ordered W0.5Mo0.5S2 [P-6m2], (0001) biaxial strain, ε = -2.4%; PBE+D3(BJ) (remark: without LO-TO splitting); highest Γ-point phonon frequency: 476 cm⁻¹
cristobalite-type AsBO4 [I-4]; PBEsol (remark: without LO-TO splitting); highest Γ-point phonon frequency: 941 cm⁻¹
ordered AlAs0.5Sb0.5 [P-4m2]; TPSS (remark: without LO-TO splitting); highest Γ-point phonon frequency: 354 cm⁻¹
Ge3Ni3PdSi [Pm]; SevenNet-0 (machine-learned potential) (remark: without LO-TO splitting); highest Γ-point phonon frequency: 350 cm⁻¹
AlAsPSc [Pmm2]; PBE (remark: without LO-TO splitting); highest Γ-point phonon frequency: 359 cm⁻¹
beta-GaSe [P6_3/mmc], (0001) biaxial strain, ε = +2.4%; PET-MAD-S 1.6+D3(BJ) (machine-learned potential) (remark: without LO-TO splitting); highest Γ-point phonon frequency: 295 cm⁻¹; vs experiment: unstrained GaSe (hexagonal layered (beta), P63/mmc): highest zone-centre phonon = 306.4 cm⁻¹ (single crystal, Raman scattering)
GaIn2P2Sb [Imm2]; PBEsol (remark: without LO-TO splitting); highest Γ-point phonon frequency: 345 cm⁻¹
Li2O6WZr [P4/m]; PBEsol (remark: without LO-TO splitting); highest Γ-point phonon frequency: 874 cm⁻¹
N4Sn3 [I-43d]; PET-OMAD-S (machine-learned potential) (remark: without LO-TO splitting); highest Γ-point phonon frequency: 698 cm⁻¹
Cl2Ni, ultrathin sheet, lattice parameters set to ZnCl2 values; PBEsol (remark: without LO-TO splitting); highest Γ-point phonon frequency: 257 cm⁻¹
rock-salt HgS [Fm-3m]; r2SCAN (remark: without LO-TO splitting); highest Γ-point phonon frequency: 126 cm⁻¹; vs experiment: HgS (P3121): highest zone-centre phonon = 342 cm⁻¹ (Raman and infrared spectroscopy)
GaN2Y [I4_1/amd]; MACE-MPA-0+D3(BJ) (machine-learned potential) (remark: without LO-TO splitting); highest Γ-point phonon frequency: 577 cm⁻¹
PbSn [R-3m], (10-10) biaxial strain, ε = +1.5%; MACE-MPA-0 (machine-learned potential) (remark: without LO-TO splitting); highest Γ-point phonon frequency: 71 cm⁻¹
Na7Pt4Sb [R3]; MACE-MPA-0 (machine-learned potential) (remark: without LO-TO splitting); highest Γ-point phonon frequency: 210 cm⁻¹
cubic O3W; PBEsol (remark: without LO-TO splitting); highest Γ-point phonon frequency: 574 cm⁻¹
C3GeTa4 [P-43m]; MACE-MPA-0 (machine-learned potential) (remark: without LO-TO splitting); highest Γ-point phonon frequency: 591 cm⁻¹
HfNiSi [F-43m], at 4 GPa; PET-OMat-S+D3(BJ) (machine-learned potential) (remark: without LO-TO splitting); highest Γ-point phonon frequency: 332 cm⁻¹
CHf2N3Zr2 [P-6m2]; PET-OMat-S (machine-learned potential) (remark: without LO-TO splitting); highest Γ-point phonon frequency: 530 cm⁻¹
cubic perovskite BaO3Zr, under an applied pressure of 3 GPa; rigid-ion Morse (force field) (remark: without LO-TO splitting); highest Γ-point phonon frequency: 847 cm⁻¹; vs experiment: BaO3Zr (cubic perovskite, Pm-3m) at ambient pressure: highest zone-centre phonon = 516 cm⁻¹ (single crystal, infrared reflectivity with Kramers-Kronig analysis)
AlAs4Ga4P [R3m]; SevenNet-0+D3(BJ) (machine-learned potential) (remark: without LO-TO splitting); highest Γ-point phonon frequency: 347 cm⁻¹
MoS2Se2W [P-6m2], (0001) biaxial strain, ε = +2.4%; MACE-MPA-0+D3(BJ) (machine-learned potential) (remark: without LO-TO splitting); highest Γ-point phonon frequency: 440 cm⁻¹
AgCoCu2 [R3m]; SevenNet-l3i5 (machine-learned potential) (remark: without LO-TO splitting); highest Γ-point phonon frequency: 285 cm⁻¹
alpha-Cl2Mg, (0001) biaxial strain, ε = +3%; PBE+D3(BJ) (remark: without LO-TO splitting); highest Γ-point phonon frequency: 320 cm⁻¹
C2PbSi [P6_3mc]; PBE (remark: without LO-TO splitting); highest Γ-point phonon frequency: 873 cm⁻¹
B4In4N12ScY3 [P3m1]; PBEsol (remark: without LO-TO splitting); highest Γ-point phonon frequency: 1088 cm⁻¹
HfO6Pb2Ti [Pmm2], (001) biaxial strain, ε = +1%; r2SCAN (remark: without LO-TO splitting); highest Γ-point phonon frequency: 711 cm⁻¹
TiNbRu2 [P4/mmm], -2.25% uniaxial strain along [110], other dimensions held; PBEsol (remark: without LO-TO splitting); highest Γ-point phonon frequency: 307 cm⁻¹
zinc-blende HgSe [F-43m], +1.5% biaxial strain in the (001) plane, other dimensions held; PET-OMAD-S (machine-learned potential) (remark: without LO-TO splitting); highest Γ-point phonon frequency: 117 cm⁻¹; vs experiment: unstrained HgSe (F-43m): highest zone-centre phonon = 133 cm⁻¹ (90 K, Raman scattering)
BrCsGeI2 [P4/mmm]; PET-MAD-S 1.6 (machine-learned potential) (remark: without LO-TO splitting); highest Γ-point phonon frequency: 66 cm⁻¹
V4CN3 [Pm-3m]; GFN1-xTB (tight binding) (remark: without LO-TO splitting); highest Γ-point phonon frequency: 505 cm⁻¹
I2Pb, ultrathin sheet; PBE+D3(BJ) (remark: without LO-TO splitting); highest Γ-point phonon frequency: 126 cm⁻¹
CaMg2Pb [P4/mmm]; PET-MAD-S 1.6 (machine-learned potential) (remark: without LO-TO splitting); highest Γ-point phonon frequency: 195 cm⁻¹